Simulation summary

formula, symmetry, case, functional, remark, energy of formation [eV/atom], measured
PdNiSi2, #31, -, PBE, doubtful: it includes the strain energy of another functional's geometry, -0.45, -
PbAl2ZrO6, R32, -, SevenNet-l3i5+D3(BJ) (machine-learned potential), -, -2.61, -
CrMnTe2, #51, optimized starting from Pmc2_1, PBEsol, -, 0.02, -
Cu2P2Se7, #12, -, MACE-MPA-0 (machine-learned potential), -, 0.05, -
In2AsSb, #160, -, PET-MAD-S 1.6 (machine-learned potential), -, -0.29, -
CoIrSi2, #123, -, PBE, doubtful: it includes the strain energy of another functional's geometry, -0.33, -
ReSeTe, #187, -, optB88-vdW, -, 0.11, -
InTiO3, #221, -, revPBE, -, -1.89, -
InGa2B2As5, I-4m2, -, PBEsol, -, 0.05, -
ZrHfO4, #65, -, LAK, doubtful: it includes the strain energy of another functional's geometry, -3.85, -
CaZrO3 (calcium zirconium trioxide), #99, -, PBEsol, -, -3.30, "CaZrO3 (Pnma): formation enthalpy = -1767 kJ/mol (298 K, Kubaschewski's thermochemical tables)"
Au4Al5Sn3, P-42m, -, PBEsol, doubtful: it includes the strain energy of another functional's geometry, -0.31, -
TiWCN, R3m, -, PET-MAD-S 1.6 (machine-learned potential), -, -0.77, -
K2AgLuCl6, #225, -, r2SCAN, -, -2.06, -
TiVO4, Cmmm, -, PBE, -, -2.67, -
cubic SrRuO3, Pm-3m, -, SevenNet-l3i5 (machine-learned potential), not the ground state, -1.73, -
MoVSe4, #187, -, LDA, doubtful: it includes the strain energy of another functional's geometry, -0.71, -
CuGaSi2O6, #15, -, PBE, -, -2.04, -
InBAsSb, #160, -, PBEsol, -, 0.22, -
Cu3Sn, #194, -, rSCAN, doubtful: it includes the strain energy of another functional's geometry, 0.02, Cu3Sn (ε): formation enthalpy = -33 kJ/mol (298 K)
Ga2Al4PAs5, #8, -, PW91, -, -0.50, -
CaSrTi2O6, #38, -, TPSS, doubtful: it includes the strain energy of another functional's geometry, -3.19, -
InGa3O6, Cm, -, LDA, -, -2.06, -
Ga3N2P, Amm2, -, PBE+D3(BJ), -, 0.04, -
B2 cobalt monoaluminide, -, -, r2SCAN, -, -0.57, formation enthalpy = -108.4 kJ/mol (B2)
V4GeSn3, #10, -, r2SCAN, doubtful, 0.27, -
Si3NbC4, Cmmm, -, PET-OMat-S (machine-learned potential), -, 0.46, -
YIn3N4, #65, -, PBEsol, doubtful: it includes the strain energy of another functional's geometry, -0.36, -
C15 CsBi2, -, -, r2SCAN, -, -0.35, -
GaAl2BN4, #40, -, AM05, doubtful: it includes the strain energy of another functional's geometry, -1.12, -
Zr3Mn2Si3, #38, -, PBE, -, -0.40, -
CdGeCrO4, #62, -, PBE+U, -, -1.88, -